{"formula": "Zr2CoRh", "sg": "P4/mmm", "xc": "DFT (r2SCAN)", "volume per atom [Å^3/atom]": 17}
{"formula": "CaCO3", "sg": "Imm2", "xc": "DFT (r2SCAN)", "volume per atom [Å^3/atom]": 12, "experiment": "CaCO3 (R-3c): volume = 12.24 Å³/atom (diffraction)"}
{"formula": "monoclinic PbSrBa₂Te₂S₂", "sg": "P2/m, no. 10", "xc": "MS2", "volume per atom [Å^3/atom]": 35}
{"formula": "rhombohedral AlIn₆As₆Sb", "sg": "R3m, no. 160", "xc": "DFT (r2SCAN)", "volume per atom [Å^3/atom]": 29}
{"formula": "tetragonal Cu₂NiTa", "sg": "P4/mmm, no. 123", "xc": "PET-OMat-S (machine-learned potential)", "volume per atom [Å^3/atom]": 13}
{"formula": "Nb2V3Fe", "sg": "R-3m", "case": "-1.5% biaxial strain in the (0001) plane", "xc": "MS1", "volume per atom [Å^3/atom]": 14}
{"formula": "PtNi", "sg": "R-3m", "case": "-1% biaxial strain in the (11-20) plane", "xc": "DFT (PBEsol)", "volume per atom [Å^3/atom]": 13}
{"formula": "triclinic InAuTe₂", "sg": "P1, no. 1", "xc": "PET-OMAD-S (machine-learned potential)", "volume per atom [Å^3/atom]": 30}
{"formula": "CdZn2S3", "sg": "P3m1", "xc": "DFT-LDA", "volume per atom [Å^3/atom]": 20}
{"formula": "WPd3", "sg": "I4/mmm", "case": "at 5 GPa", "xc": "r²SCAN+D3(BJ)-ATM", "volume per atom [Å^3/atom]": 14}
{"formula": "tetragonal Al₂NiPtCo₂", "sg": "P4mm, no. 99", "xc": "DFT (PBEsol)", "volume per atom [Å^3/atom]": 12}
{"formula": "cubic AlTl₂AgF₆", "sg": "Fm3̄m, no. 225", "xc": "HISS", "volume per atom [Å^3/atom]": 16}
{"formula": "orthorhombic CoNi₂Cs₂S₄", "sg": "Fmmm, no. 69", "xc": "DFT (r2SCAN)", "volume per atom [Å^3/atom]": 25}
{"formula": "orthorhombic Ga₄Sr", "sg": "Fmmm, no. 69", "xc": "hybrid DFT (HSE06)", "volume per atom [Å^3/atom]": 21, "experiment": "Ga4Sr (I4/mmm): volume = 21.22 Å³/atom (120 K, diffraction)"}
{"formula": "Y4Te3Se5", "sg": "Fmm2", "xc": "optPBE-vdW", "volume per atom [Å^3/atom]": 26}
{"formula": "K2HfCl2I4", "sg": "C2/m", "xc": "DFT (PBEsol)", "volume per atom [Å^3/atom]": 36}
{"formula": "ZnSc2ZrN4", "sg": "I-4", "xc": "hybrid DFT (HSE06)", "volume per atom [Å^3/atom]": 14}
{"formula": "hexagonal SnCoCd₂", "sg": "P6₃/mmc, no. 194", "xc": "MACE-MPA-0 (machine-learned potential)", "volume per atom [Å^3/atom]": 19}
{"formula": "orthorhombic LiAgK₂TeSe", "sg": "I2₁2₁2₁, no. 24", "xc": "DFT (r2SCAN)", "volume per atom [Å^3/atom]": 28}
{"formula": "CdHg2Zn2S5", "sg": "R3m", "xc": "DFT-LDA", "volume per atom [Å^3/atom]": 22}
{"formula": "trigonal AlIn₂N₃", "sg": "P3m1, no. 156", "xc": "DFT (r2SCAN)", "volume per atom [Å^3/atom]": 14}
{"formula": "tetragonal CuTa₂Hf", "sg": "P4/mmm, no. 123", "xc": "BEEF-vdW", "volume per atom [Å^3/atom]": 18}
{"formula": "tetragonal SnIn₂S", "sg": "I4̄2d, no. 122", "case": "+2.25% [110] uniaxial strain", "xc": "PBEsol+D3", "volume per atom [Å^3/atom]": 30}
{"formula": "Sr2Ca4TeSe5", "sg": "C2", "xc": "SevenNet-l3i5+D3(BJ) (machine-learned potential)", "volume per atom [Å^3/atom]": 28}
{"formula": "trigonal Ga₃PBi₂", "sg": "P3m1, no. 156", "xc": "PET-OMAD-S (machine-learned potential)", "volume per atom [Å^3/atom]": 27}
{"formula": "Zn3Sn2S3Se2", "sg": "R3m", "case": "at 2 GPa", "xc": "PET-OMAD-S (machine-learned potential)", "volume per atom [Å^3/atom]": 19}
{"formula": "monoclinic ordered Sr₀.₅Ca₀.₅Bi₂O₄", "sg": "Cm, no. 8", "xc": "r²SCAN+D3(BJ)", "volume per atom [Å^3/atom]": 17}
{"formula": "trigonal ordered Cd₀.₇₅Zn₀.₂₅S₀.₅Te₀.₅", "sg": "P3m1, no. 156", "case": "at 6 GPa", "xc": "DFT (PBEsol)", "volume per atom [Å^3/atom]": 25}
{"formula": "trigonal Sn₃HfS₃Se₅", "sg": "P3m1, no. 156", "xc": "SevenNet-0+D3(BJ) (machine-learned potential)", "volume per atom [Å^3/atom]": 24}
{"formula": "trigonal ordered Hg₀.₂₅Mg₀.₇₅Se₀.₇₅Te₀.₂₅", "sg": "P3m1, no. 156", "case": "(112̄0) plane strained biaxially by -1.2%", "xc": "DFT (r2SCAN)", "volume per atom [Å^3/atom]": 28}
{"formula": "Ga4BP4Sb", "sg": "R3m", "case": "at 3 GPa", "xc": "PET-OMAD-S (machine-learned potential)", "volume per atom [Å^3/atom]": 19}
{"formula": "triclinic ordered SrAl₁.₅Ga₂.₅S₇", "sg": "P1, no. 1", "xc": "r²SCAN+rVV10", "volume per atom [Å^3/atom]": 24}